First-principles data

Pt₅Ni₃ (space group Cmm2), +2% isotropic strain within the (100) plane; LDA; magnetic moment 0.40 μB/atom
CrNiAs (space group P6̄2m), -3.6% isotropic strain within the (0001) plane; LAK; magnetic moment 1.05 μB/atom [measured: unstrained CrNiAs (P-62m): saturation moment per atom = 0.3713 μB (powder, 4.2 K, SQUID magnetometry)]
ordered K₁.₅Li₀.₅MnF₄ (space group P3̄m1); r²SCAN; magnetic moment 0.71 μB/atom
LaNdCuO₄ (space group I4mm), -0.8% strain applied along the [110] axis; GGA-PBE; magnetic moment 0.40 μB/atom
ordered CrZr₀.₅Ti₀.₅N₂ (space group Pmm2), +1.5% strain applied along the [010] axis; GGA-PBE; magnetic moment 0.55 μB/atom
SrPbMn₄O₆ (space group Cmmm); r2SCAN+rVV10; magnetic moment 1.34 μB/atom
K₂Fe₂Ge₂O₇ (space group Cm); r²SCAN; magnetic moment 0.62 μB/atom
BaFe2P2I2 (space group Immm), +1% uniaxial strain along [100]; GGA-PBEsol; magnetic moment 0.34 μB/atom
ordered MnPS₁.₅Se₁.₅ (space group R3); HSE; magnetic moment 0.00 μB/atom
Mn₂Fe₃Co₃ (space group Pmm2), +1.2% strain applied along the [100] axis; GGA-PBEsol (remark: doubtful); magnetic moment 0.32 μB/atom
Fe₃GeO₅ (space group Pmn2₁); PBE+U; magnetic moment 0.00 μB/atom
La2ScFeO6 (space group P4/mmm), on the lattice of La2ScAlO6; LDA; magnetic moment 0.22 μB/atom
MnCoGeSi (space group P21), +2% biaxial strain in the (001) plane, other dimensions held; GGA-PBEsol (remark: doubtful); magnetic moment 0.46 μB/atom
MnO (space group R3̄m), -2% strain applied along the [112̄0] axis; GGA-PBEsol; magnetic moment 0.00 μB/atom
Fe₇Co₅Ni₂ (space group P2/m); GGA-PBEsol; magnetic moment 2.05 μB/atom
VW₂NbS₈ (space group Pmm2); PBE+D3(BJ); magnetic moment 0.11 μB/atom
Li₂VSe₂ (space group P4̄m2), [001], [100] shear strain component = +6.75%; GGA-PBEsol; magnetic moment 0.60 μB/atom
SrCaRuTaO₆ (space group F4̄3m); r²SCAN; magnetic moment 0.10 μB/atom
VSSe (space group P3m1); PBE+D3(BJ); magnetic moment 0.24 μB/atom
Li2Ba3Ni2Sn8 (space group C2/m); GGA-PBE; magnetic moment 0.00 μB/atom
MnFe₃ (space group Cmmm); AM05; magnetic moment 1.80 μB/atom
Fe2Ru3Ni3 (space group Pmmm), +1.2% uniaxial strain along [010]; GGA-PBEsol; magnetic moment 0.77 μB/atom
V₂STe₂ (space group P3m1), -1.2% isotropic strain within the (0001) plane; GGA-PBE; magnetic moment 0.00 μB/atom
Sn₂VSe₃Te₃ (space group P3m1); PBE+D3(BJ); magnetic moment 0.14 μB/atom
Ba3Mo2MnO9 (space group P63/mmc); r²SCAN; magnetic moment 0.33 μB/atom
FeSe (space group P6₃/mmc), FM spin arrangement; GGA-PBEsol; magnetic moment 0.89 μB/atom
tetragonal Ruddlesden–Popper La₄Ni₃O₁₀; GGA-PBEsol; magnetic moment 0.02 μB/atom
MnFeNi2 (space group I-4m2), +1.2% biaxial strain in the (001) plane; GGA-PBE (remark: not the ground state); magnetic moment 1.77 μB/atom
MnFeSe2 (space group P-3m1); GGA-PBE; magnetic moment 1.25 μB/atom
La₂TiMnO₆ (space group P4/mmm); r²SCAN; magnetic moment 0.38 μB/atom
CrTaC2 (space group P4/mmm); rSCAN; magnetic moment 0.62 μB/atom
rutile CrO₂ (space group P4₂/mnm); SCAN; magnetic moment 0.67 μB/atom [measured: saturation moment per atom = 0.67 μB (rutile, magnetization)]